| Compound | Symmetry | Case | measured | Functional | Remark | Result |
|---|---|---|---|---|---|---|
| Li$_2$Zn$_3$Sn$_2$S$_8$ | P$\bar{4}$ | - | - | r²SCAN | - | shear modulus 24 GPa; Young's modulus 60 GPa |
| AgTe (001) surface | Pmmn | - | - | r2SCAN+D4 | - | work function 5.06 eV |
| Cd$_2$ScTaO$_6$ | P2$_1$/c | - | - | DD-r2SCANH with spin-orbit coupling | - | computed band gap 4.96 eV |
| Ti$_2$V$_4$C$_5$ | C2/m | - | - | r²SCAN | - | bulk modulus 236 GPa |
| LaMnSbO$_6$ | P312 | - | - | r2SCAN+U | - | density 5.74 g/cm³; energy above competing phases -44 meV/atom |
| RaPt$_2$ (10$\bar{1}$1) surface | P6/mmm | - | - | r2SCAN+rVV10 | - | work function 3.58 eV |
| Bi$_2$O$_2$(SO$_3$) | P1 | - | - | r²SCAN | - | energy of formation -1.31 eV per atom |
| LiBaAl3N4 | P42/m | gap: HSE06, wavelength: 589, thickness: 500 | - | r2SCAN with independent particles and HSE06's gap, at 589 nm | - | refractive index at 589 nm, if that lies below the direct gap 2.22; birefringence at 589 nm, if that lies below the direct gap 0.065 |
| SnWO$_4$ | C2/c | - | SnWO4 (β (cubic), P213): band gap 2.7 eV (direct, approximate); SnWO4 (β, P213): band gap 2.7 eV (approximate) | HSE | - | computed least direct gap 3.49 eV; computed band gap with spin-orbit coupling 3.40 eV |
| IrNbMoO$_6$ (110) surface | P4$_2$nm | slab: large | - | learned potential, on a structure that it relaxed and DFT didn't | - | adsorption energy of H by a learned potential, on a structure that it relaxed and DFT didn't -1.24 eV; adsorption energy of S by a learned potential, on a structure that it relaxed and DFT didn't -0.87 eV; adsorption energy of H less that of S by a learned potential, on a structure that it relaxed and DFT didn't -0.37 eV |
| Er2RhSi3 | Fddd | neutral Er vacancy | - | r²SCAN | 4f moments left out | change of the net moment by a vacancy 0.00 μB |
| PdBi3 | R-3m | - | - | r²SCAN | - | computed band gap 0.00 eV |
| InGa$_3$Sb$_2$As$_2$ | P2$_1$ | - | - | r2SCAN+rVV10 | - | net moment 0.00 μB per atom |
| LiCaB$_9$ (113) surface | P4/mmm | - | - | r²SCAN | - | surface energy 1.98 J/m² |
| Zr3GaO | Cmcm | - | - | r²SCAN | - | density 7.04 g/cm³; energy above competing phases -2 meV/atom; cohesive energy 6.05 eV/atom; states at Fermi level 0.47 per eV per atom |
| Ti$_2$MnCo$_3$ | R$\bar{3}$m | - | - | r²SCAN | - | largest atomic moment 2.80 μB; magnetisation 0.71 T; size of the spin polarisation at Fermi level 14 %; lead of parallel spins over the best other order 84 meV per magnetic atom |
| NaWO$_3$ | Pnma | - | - | r²SCAN | - | density 7.38 g/cm³; energy above competing phases 0 meV/atom; cohesive energy 5.81 eV/atom; states at Fermi level 0.21 per eV per atom |
| GdSiPN4 | I-4 | - | - | r²SCAN | - | bulk modulus 148 GPa |
| NiPd$_3$Hg$_2$Al$_3$ (001) surface | I4mm | slab: large | - | r²SCAN | - | adsorption energy of H by r2SCAN 0.32 eV; adsorption energy of O by r2SCAN 1.73 eV; adsorption energy of H less that of O by r2SCAN -1.41 eV |
| ZrRuB (211) surface | Pmma | - | - | GGA-PBEsol | - | work function 4.11 eV |
| Nb$_{11}$N$_{14}$ | P3$_1$ | - | - | r²SCAN | - | volume 11.3 Å³ per atom |
| In2AsO4I | P-1 | - | - | r2SCAN+rVV10 | - | bulk modulus 33 GPa |
| CsRb$_3$MgF$_6$ | R$\bar{3}$c | - | - | r²SCAN | - | energy of formation -3.14 eV per atom |
| Li$_{12}$SiCl$_{16}$ | I$\bar{4}$3m | face: (1 0 0) | - | r²SCAN | - | flatness of the equilibrium shape 1; elongation of the equilibrium shape 1 |
| LaNd3Ga4O12 | Pm | - | - | r²SCAN | - | bulk modulus 184 GPa |
| CsTl$_3$Zn$_2$B$_4$O$_{10}$ | P$\bar{1}$ | - | - | r²SCAN | - | density 5.59 g/cm³; energy above competing phases 35 meV/atom; cohesive energy 5.12 eV/atom |
| AgTa3Se6 | Cmc21 | (001) surface | - | r²SCAN | - | surface energy 0.31 J/m² |
| Np$_4$CN$_3$ | P4/mmm | - | - | r²SCAN | - | density 13.51 g/cm³; cohesive energy 6.15 eV/atom |
| Li$_4$Ca$_3$AlPN$_6$ | P2/m | - | - | HSE | - | computed band gap 3.21 eV |
| Pt5Ga3 | Cmmm | compare: mixture | volume 14.74 Å³/atom (diffraction) | DFT-LDA | - | volume in LDA 14.37 Å³ per atom; formation energy in LDA -0.571 eV per atom |
| TaNbC2 | P4/nmm | (001) surface, slab: large | - | learned potential, on a structure that it relaxed and DFT didn't | - | adsorption energy of H by a learned potential, on a structure that it relaxed and DFT didn't 0.22 eV |
| Ta$_4$VSb$_{11}$O$_{32}$ | P1 | - | - | r²SCAN | - | volume 13.3 Å³ per atom |